Simulation summary

PBEsol predicts that C40 CrSi2 (P6222) (-1.5% biaxial strain in the (0001) plane, other dimensions held) has an E(ε) − E(0) of 8.681 meV/atom and a half-trace of the in-plane stress tensor (compression negative) of -8.339 GPa.

vdW-DF3-opt1 gives N (nitrogen) (C2221) (under an applied pressure of 3 GPa) (remark: without LO-TO splitting) a highest-frequency Γ mode without LO–TO splitting of 2375 cm⁻¹. Measurements on N2 (Pa-3) at ambient pressure find a highest zone-centre phonon of 2328 cm⁻¹ (Raman).

r2SCAN+SOC gives ZrTi2InC (P4/mmm) a V/N of 16.5 Å³/atom.

PET-MAD-S 1.6 (machine-learned potential) gives Cu2Al2SeTe3 (C2) an E_form of -0.50 eV/atom.

PBEsol predicts that TiMo2Sb (Ama2) has an E_form of -0.27 eV/atom.

PBEsol gives CdO2 (cadmium peroxide) (Pa-3) (lattice parameters set to ZnO2 values) (remark: without LO-TO splitting) a highest-frequency Γ mode without LO–TO splitting of 1037 cm⁻¹.

r2SCAN gives HfNb2Te6 (P-31m) (remark: doubtful: it includes the strain energy of another functional's geometry) an E_form of -0.63 eV/atom.

PBEsol predicts that Rb2I2Br3Cl (R3m) has a one-third of the trace of the high-frequency dielectric tensor of 3.827, a long-wavelength index of refraction (isotropic average) of 1.956 and an optical birefringence (extraordinary minus ordinary) of 0.603.

BEEF-vdW predicts that TiWSSe3 (P3m1) has a V/N of 22.5 Å³/atom.

LDA predicts that Zr4AgAl3 (I4/mmm) has a density of states N(E) averaged over approximately E_F ± 0.2 eV of 0.739 states/eV per atom.

r2SCAN gives FeNi3B2 (Fmm2) (remark: not the ground state) a magnetic moment per atom of 0.51 Bohr magnetons per atom.

r2SCAN predicts that WNi2 (Immm) (-1% (001) biaxial strain) has a lowest q = 0 optical phonon frequency ν_opt (minus sign if imaginary) of 146.7 cm⁻¹.

HISS gives ZnHgSeTe (Cm) a CBM effective mass of 0.08 m₀.

HSE06 gives Y4MnFeZn2C2 (I4/mmm) (remark: doubtful: the cell and its end members may not have kept one structure) a ΔE_mix vs. P4/mmm Y2FeZnC and P4/mmm Y2MnZnC of -91.77 meV/atom.

LDA (VWN) predicts that PdAgC2 (P63/mmc) (lattice parameters set to PdAgO2 values) has a density of states N(E) averaged over approximately E_F ± 0.2 eV of 0.880 states/eV per atom.

MS1 predicts that MnFeO3 (R3) has a magnetic moment per atom of 0.69 Bohr magnetons per atom.

r2SCAN gives MgCdZn2S4 (I-42m) a calculated band-gap energy of 2.62 eV.

PBEsol predicts that NiRhAl3 (Cmcm) has a density of states N(E) averaged over approximately E_F ± 0.4 eV of 0.369 states/eV per atom, a Voigt–Reuss–Hill shear modulus of 48.58 GPa, an E_VRH of 132.6 GPa, a highest Γ-point phonon frequency of the simulation cell of 395.2 cm⁻¹, a ΔE_mix vs. I4/mmm Ni2Al3 and I4/mmm Rh2Al3 of 12.67 meV/atom and a Voigt-Reuss-Hill Poisson ratio ν_VRH of 0.365.

r2SCAN gives Ta2TiWC3 (R3m) an e-ph resistivity at 300 K (I ∥ ab) of 101.3 μΩ cm, a 300 K lattice-scattering resistivity along c of 70.94 μΩ cm, a λ_ep of 0.980 and an electron mean free path at 300 K of 2.021 nm.

r2SCAN gives CaZnPtGe2 (I-4m2) a density of states N(E) averaged over approximately E_F ± 0.2 eV of 0.311 states/eV per atom, a free-carrier plasma energy averaged over all directions of 4.944 eV, a Drude ħω_p (ab-plane component) of 4.931 eV, an ω_p ∥ c of 4.970 eV, an orientationally averaged ρλ figure of merit of 15.85 10⁻¹⁶ Ω m² and an in-plane ρλ product of 16.37 10⁻¹⁶ Ω m².

SG4 predicts that TiTaSi2 (P2/m) (lattice parameters set to TiTaAl2 values) has a density of states N(E) averaged over approximately E_F ± 0.2 eV of 0.814 states/eV per atom and a mean carrier speed at the Fermi energy of 4.064 10⁵ m/s.

PBEsol gives Na2SnTeO6 (R-3) (remark: without LO-TO splitting) a highest-frequency Γ mode without LO–TO splitting of 774 cm⁻¹.

r2SCAN predicts that Sn2Te5 (C2/m) has a V/N of 36.8 Å³/atom.

HSE06 gives Cr3Si-type Nb3Sb (under an applied pressure of 4 GPa) (remark: doubtful) a density of states N(E) averaged over approximately E_F ± 0.2 eV of 0.222 states/eV per atom.